Computed values

monoclinic GaTl2Cs3O6 (space group C2/m) by DD-PBE0 -> computed band gap 2.59 eV
hexagonal Ni3Co (space group P-6m2) by DFT (PBEsol) -> DOS within ~0.2 eV of E_F 1.382 states/eV per atom, mean Fermi velocity ⟨v_F⟩ 2.484 10⁵ m/s, degree of spin polarisation around E_F -76.59 %, maximum spin magnetic moment on a single atom 1.714 μ_B [observed: Ni3Co (alloy, Fm-3m): ordered moment = 1.9 μB (for Co, neutron diffuse scattering)]